Q: What does r2SCAN give for MoV₂O₈ [No. 31]?
A: The high-frequency dielectric constant is 5.30, the lowest optical phonon frequency is -250 cm⁻¹, the highest zone-centre vibrational frequency including the LO shift is 1067 cm⁻¹, the maximum refractive index n over all polarization directions is 2.58 and the largest principal Born effective charge of V is 10.78 e.

Task: estimate the r2SCAN+rVV10 result for IrRh₂PrB₂ [No. 180].
Answer: current spin polarization (I_maj − I_min)/(I_maj + I_min) 0.0 %, root mean square Fermi velocity 5.03 10⁵ m/s, smallest unscreened plasma frequency for any polarisation direction 2.91 eV, resistivity × mean free path (ρλ) 12.3 10⁻¹⁶ Ω m², ρ × λ (best axis) 5.9 10⁻¹⁶ Ω m² and highest ρλ among the transport axes 27.7 10⁻¹⁶ Ω m²

Q: What does r2SCAN+U give for spinel Ni₂GeO₄?
A: The minimum splitting between the top two valence bands near the VBM is 0.03 eV, the effective hole mass mh* along the direction of smallest mass is 2.88 m₀, the highest hole effective mass in any crystal direction is 2.88 m₀, the separation ΔE between the top valence band and the next lower band at the hole band edge is 0.09 eV, the splitting between the spin-up and spin-down conduction band minima is 0.00 eV and the magnitude of the exchange splitting of the valence band edge is 0.00 eV.

Task: estimate the a calculation of effective masses (r2SCAN on HSE06's structure, without spin-orbit coupling) result for Rb4CdSbCl3 [Pmn21].
Answer: average hole effective mass 0.29 m₀, electron density-of-states effective mass 0.31 m₀, m*e along the lightest axis 0.16 m₀, electron effective mass in the heaviest direction 0.73 m₀, vertical energy gap from the conduction band edge to the next band up 0.53 eV and m*_DOS,h 0.69 m₀

Task: estimate the r2SCAN result for TcSmPO [No. 129].
Answer: formation energy per atom -2.1 eV per atom

Q: What does HSE06 give for GaBeBO₄ [No. 82]?
A: The net spin moment is 0.0 μB/atom.

Task: estimate the PBEsol result for ScYS₃ [No. 63] (gap: HSE06, wavelength: 589, thickness: 500).
Answer: calculated Kane energy parameter of the lowest vertical band-to-band transition 0.00 eV

Task: estimate the a learned potential, harmonic, on a structure that the potential relaxed and DFT didn't result for Ca2PbMoO6 [R3].
Answer: MLIP-predicted lowest ω_opt(Γ) (< 0 if imaginary) 94 cm⁻¹, highest Γ-point phonon frequency without LO-TO splitting (machine-learning potential) 798 cm⁻¹, MLIP-predicted frequency of the softest cell-doubling mode (negative for an unstable mode) 53 cm⁻¹, frequency of the most unstable phonon mode with a machine-learned interatomic potential (negative, or 0 if all modes are stable) 0 cm⁻¹, maximum phonon frequency (machine-learning potential) 831 cm⁻¹ and MLIP-predicted mean phonon wavenumber 326 cm⁻¹

Q: What does r2SCAN give for rhombohedral KIO₃ (remark: without LO-TO splitting)?
A: The highest Γ-point phonon frequency is 746 cm⁻¹.

Task: estimate the G0W0 with spin-orbit coupling result for BiCsF₆ [No. 148].
Answer: calculated band-gap energy 7.4 eV

Task: estimate the r2SCAN with independent particles and HSE06's gap, where absorption reaches 1 per μm result for MoNbLiO₆ [No. 113] (remark: by direct transitions alone, 0.60 eV above the indirect gap).
Answer: photon energy at which the absorption coefficient reaches 1 μm⁻¹ 4.07 eV

Q: What does r2SCAN give for Al₂ZnNb [No. 123]?
A: The crystal density is 5.76 g/cm3, the energy relative to competing phases is 69 meV per atom, the cohesive energy is 4.11 eV per atom and the density of states at the Fermi energy is 0.37 per eV per atom.

Task: estimate the PBEsol result for Heusler Zn₂AuCu.
Answer: crystal density 11.66 g/cm3 and density of states at the Fermi energy 0.24 per eV per atom

Q: What does HSE06 give for InCl3 [C2/m]?
A: The calculated band-gap energy is 4.9 eV.

Task: estimate the HSE06 result for In₂Te₃ [No. 59].
Answer: calculated band-gap energy 0.8 eV
Measurements on In2Te3 (F-43m) find a band gap of 1.2 eV.

Q: What does r2SCAN+rVV10 give for Li3SrGeN2 [P21/m]?
A: The formation energy per atom is -0.6 eV per atom.

Q: What does a learned potential, harmonic, on a structure that the potential relaxed and DFT didn't give for SrMg5Sn3 [P4/mmm] (element: Sr)?
A: The MLIP-predicted lowest ω_opt(Γ) (< 0 if imaginary) is 60 cm⁻¹, the highest Γ-point phonon frequency without LO-TO splitting (machine-learning potential) is 267 cm⁻¹, the MLIP-predicted frequency of the softest cell-doubling mode (negative for an unstable mode) is 24 cm⁻¹, the frequency of the most unstable phonon mode with a machine-learned interatomic potential (negative, or 0 if all modes are stable) is 0 cm⁻¹, the maximum phonon frequency (machine-learning potential) is 291 cm⁻¹ and the MLIP-predicted mean phonon wavenumber is 140 cm⁻¹.

Task: estimate the r2SCAN+rVV10 with independent particles and HSE06's gap, where absorption reaches 1 per μm result for K2Sb2B2O7 [P-3m1] (gap: HSE06, wavelength: 589, thickness: 500) (remark: by direct transitions alone, 0.48 eV above the indirect gap).
Answer: photon energy at which the absorption coefficient reaches 1 μm⁻¹ 4.35 eV

Task: estimate the r2SCAN+rVV10 result for AlLiRb₂H₆ [No. 225].
Answer: crystal density 2.71 g/cm3, energy relative to competing phases 23 meV per atom and cohesive energy 2.46 eV per atom

Task: estimate the r2SCAN result for LiSbSe₂ [No. 227].
Answer: crystal density 5.12 g/cm3, energy relative to competing phases 19 meV per atom and cohesive energy 2.99 eV per atom

Q: What does r2SCAN+U give for AuCo₂LiO₄ [No. 164]?
A: The formation energy per atom is -1.3 eV per atom.

Task: estimate the r2SCAN result for Rb3VO(CO3)(O2)2 [Cm].
Answer: net spin moment 0.0 μB/atom

Task: estimate the r2SCAN+rVV10 result for TlK₂Cl₃ [No. 65].
Answer: net spin moment 0.0 μB/atom

Q: What does PBEsol, Reuss's bound at 300 K give for Re₃C [No. 194]?
A: The PBEsol-calculated K_Reuss at room temperature is 393.9 GPa.

Task: estimate the r2SCAN result for WCs₂O₄ [No. 5].
Answer: mean atomic volume 31 Å³/atom

Q: What does HSE06 give for Na₂KRbBr₄ [No. 166]?
A: The calculated smallest direct gap is 5.43 eV.

Task: estimate the r2SCAN result for AlRbF₄ [No. 38].
Answer: formation energy per atom -3.6 eV per atom

Task: estimate the r2SCAN result for LaPS [No. 62].
Answer: net spin moment 0.0 μB/atom

Q: What does r2SCAN+rVV10 give for MoO₃ [No. 7]?
A: The mean atomic volume is 13 Å³/atom.
In the lab, MoO3 (Pnma) shows a volume of 12.69 Å³/atom (diffraction).

Task: estimate the r2SCAN result for Al₂Y₂Ca [No. 59].
Answer: net spin moment 0.0 μB/atom

Q: What does r2SCAN give for Pt₃Nb₅ [No. 31]?
A: The mean atomic volume is 17 Å³/atom.

Task: estimate the r2SCAN+rVV10 result for Cs₄Te₂Cl₃ [No. 139].
Answer: net spin moment 0.0 μB/atom